In experiments on unstrained FePt3 (Cu3Au type, Pm-3m), the ordered moment is 3.3 μB (for Fe, 0 K, saturation moment). We ran WC on isoferroplatinum (FePt3) (+0.8% biaxial strain parallel to (001)) (remark: not the ground state) and found that its average DOS within approximately ±0.2 eV of the Fermi level is 1.153 states/eV per atom, its average vF is 3.014 10⁵ m/s, its spin polarization near the Fermi level is -38.97 % and its maximum local spin moment is 3.164 μ_B.
We ran SevenNet-0 (machine-learned potential) on Ir2PdZn3 [No. 65] and found that its lowest optical phonon frequency at Γ (imaginary shown as negative) is 38.46 cm-1.
When CsGaPH [No. 156] is calculated with TASK, the electron band mass is 0.18 m₀.
When GaAlNAs [No. 17] ((010) in-plane biaxial strain of +2%, no out-of-plane cell relaxation) is calculated with LDA, the calculated electronic band gap is 0.00 eV.
We ran TM on Ga2AlP3 [No. 119] (+0.75% biaxial strain parallel to (001)) and found that its cell volume per atom is 20.2 Å^3/atom.
We ran GGA-PBEsol on Fr2Na3I3Cl2 [Cm] (remark: doubtful) and found that its directional harmonic mean hole mass ⟨1/mh*⟩⁻¹ is 1.262 m₀.
When Nb4Ru [No. 166] is calculated with HISS, the average DOS within approximately ±0.4 eV of the Fermi level is 0.512 states/eV per atom, the GH is 74.18 GPa, the Hill-averaged Young's modulus is 200.4 GPa, the elastic stiffness c11 is 329.2 GPa, the elastic stiffness c12 is 160.0 GPa and the elastic stiffness c13 is 197.4 GPa.
We ran MACE-MPA-0 (machine-learned potential) on BaMgCu2Si2 [No. 164] (remark: without LO-TO splitting) and found that its ω_max(Γ) is 276 cm-1.
We ran HSE06 on ThOsH6 [No. 166] (under 6 GPa) (remark: doubtful: the k-points may have missed a band edge, or a crossing of bands) and found that its calculated electronic band gap is 3.20 eV.
We ran PET-OMat-S (machine-learned potential) on NbRh3Ga2 [No. 123] and found that its ΔEf is -0.61 eV atom⁻¹.
We ran MACE-MPA-0 (machine-learned potential) on Sc2Cu3In2 [No. 166] (remark: without LO-TO splitting) and found that its ω_max(Γ) is 200 cm-1.
When FePdCu2 [P4mm] (-1% uniaxial strain along [100]) is calculated with EAM (force field) (remark: without LO-TO splitting), the ω_max(Γ) is 262 cm-1.
When YCoC2 [No. 38] is calculated with SCAN, the average DOS within approximately ±0.2 eV of the Fermi level is 0.355 states/eV per atom and the average vF is 2.335 10⁵ m/s.
We ran r²SCAN on La2InCu [Fm-3m] and found that its ΔEf is -0.32 eV atom⁻¹.
We ran r²SCAN on Au3Cu5 [No. 65] (+1.2% biaxial strain parallel to (001)) and found that its average DOS within approximately ±0.2 eV of the Fermi level is 0.270 states/eV per atom, its E(ε) − E(0) is 1.609 meV/atom and its average in-plane stress (tensile positive) is 1.434 GPa.
When LaCN2Cl [No. 11] is calculated with GGA-PBEsol, the highest phonon frequency at q = 0 for the cell used in the calculation is 2043 cm-1.
We ran r²SCAN on InBiO2 [No. 194] (-1.2% biaxial strain parallel to (11-20)) and found that its lowest optical phonon frequency at Γ (imaginary shown as negative) is 33.89 cm-1.
When CoAuBi3 [No. 11] (-1% biaxial strain parallel to (001)) is calculated with HISS+SOC, the calculated electronic band gap is 0.00 eV.
We ran GGA-PBEsol on TaMoZnPt [Pmmm] and found that its ΔEf is -0.27 eV atom⁻¹.
We ran GGA-PBEsol on MgLaPdSi2 [No. 22] and found that its average DOS within approximately ±0.4 eV of the Fermi level is 0.269 states/eV per atom.
In experiments on SrFeO3 (Pm-3m), the saturation moment per atom is 0.7 μB (in a saturating field, 4 K, pulsed-field magnetization along [111]). We ran SCAN+rVV10 on perovskite SrFeO3 and found that its net magnetization is 0.77 μB per atom.
When ordered MgSe0.5Te0.5 [No. 122] (-1.2% biaxial strain parallel to (001)) is calculated with HSE06, the calculated electronic band gap is 3.28 eV.
We ran SevenNet-l3i5 (machine-learned potential) on Nb3Ru4Cu [I4/mmm] (-3.6% biaxial strain in the (001) plane) (remark: without LO-TO splitting) and found that its ω_max(Γ) is 224 cm-1.
When CdHg2ZnTe4 [No. 115] (-1% biaxial strain parallel to (110)) is calculated with HSE06, the calculated electronic band gap is 0.75 eV.